Task: estimate the r²SCAN+D3(BJ) result for Hf2VSe4Te2 (space group C2/m).
Answer: volume 25.2 Å³/atom

Q: What does r²SCAN+SOC give for LaZnGa (space group Imm2, No. 44)?
A: The volume is 22.5 Å³/atom.

Q: What does HISS give for tantalum monoarsenide (space group I4₁md, No. 109) ([100] axis strained uniaxially by +2%)?
A: The volume is 17.1 Å³/atom.

Q: What does LDA give for iron monosilicide (space group P6₃/mmc, No. 194) (wurtzite starting geometry) (remark: doubtful)?
A: The volume is 14.5 Å³/atom.

Q: What does r2SCAN give for Au₃TaS₃Te (space group R3m, No. 160)?
A: The volume is 27.0 Å³/atom.

Q: What does rev-vdW-DF2 give for TaNbMoS₆ (space group Cm, No. 8)?
A: The volume is 19.2 Å³/atom.

Task: estimate the PET-OMat-S (machine-learned potential) result for Mn₃Al₅ (space group Cmmm, No. 65) ((001) in-plane biaxial strain of -1.5%).
Answer: volume 13.5 Å³/atom

Experiment gives unstrained SrSnO3 (Pnma) a volume of 13.13 Å³/atom (diffraction).
Q: What does HSE06 give for tetragonal strontium tin oxide ([110] axis strained uniaxially by -3.6%)?
A: The volume is 13.0 Å³/atom.